- Zr2NbPd (110) surface (P4/mmm, no. 123), 9.5 Å thick layer: HSE06 (remark: doubtful: it includes the strain energy of another functional's geometry) surface energy 1.87 J m-2
- Tl2TiFCl4 (P4/mmm, no. 123): PBEsol+DMFT largest long-lived d-shell local moment in the paramagnetic state 0.984 μB, largest instantaneous d-electron local moment 1.322 μB
- V2WRh (110) surface (P4/mmm, no. 123), 6.4 Å thick layer: vdW-DF2 density of states within about 0.2 eV of the Fermi energy 1.381 states/eV per atom
- MgI2 (magnesium diiodide) (P3m1, no. 156): HSEsol theoretical E_g 4.42 eV
- H3OBr (R3m, no. 160), substitutional N impurity at the O site (NO), on 1 of 9 sublattice sites: PBEsol+D3(BJ) cell spin magnetic moment 0.999 μB
- Ta4Mo5 (I4/mmm, no. 139): r²SCAN density of states within about 0.2 eV of the Fermi energy 0.582 states/eV per atom
- Ir2ZnGa (P4/mmm, no. 123): TM density of states within about 0.2 eV of the Fermi energy 0.214 states/eV per atom, ⟨v_F⟩ 10.03 10⁵ m/s
- SrP2 (P2_1/c, no. 14), substitutional Sn impurity at the P site (SnP) (site 1 of 3), on 1 of 24 sublattice sites: PBEsol theoretical widest band gap in the vicinity of the Fermi level 0.291 eV, theoretical highest occupied to lowest unoccupied eigenvalue gap 0.000 eV; vs observed: undoped SrP2 (P21/c): band gap 1.3 eV (UV-vis spectroscopy)